Computed values

| formula | space group | system | functional | calculated smallest direct gap [eV] | experimental value |
|---|---|---|---|---|---|
| Al3NP2 | P6_3mc | at 5 GPa | DFT-HSE06 | 0.952 | - |
| CuScS2 | R3m | - | DD-PBE0+SOC | 2.225 | CuScS2 (P3m1): smallest direct gap 2.3 eV (optical absorption) |
| CsLiCdSe2 | I-4m2 | - | DFT-HSE06 | 2.639 | - |
| AlScYN3 | P3m1 | uniaxial strain ∥ [1-100]: -0.8% | SCAN0 | 3.636 | - |
| FrAgCu2Se2 | C2/m | +2% biaxial strain in the (010) plane, other dimensions held | DFT-r2SCAN | 1.902 | - |
| RbAsCl3F | P1 | - | DFT (LDA) | 3.601 | - |
| MgZnSn2As4 | I-4 | +1% biaxial strain in the (100) plane | DFT-r2SCAN | 0.531 | - |
| Na2Mg2AsSb | P4mm | - | WC | 0.747 | - |
| NbVO5 | Ama2 | - | DFT (LDA) | 2.051 | - |
| ZnCd5Se3Te3 | P3m1 | - | TASK | 1.522 | - |
| Al2NP | Pmc2_1 | at 12 GPa | TASK | 1.793 | - |
| Li2GeSe3 | Imm2 | - | DFT-HSE06 | 1.610 | - |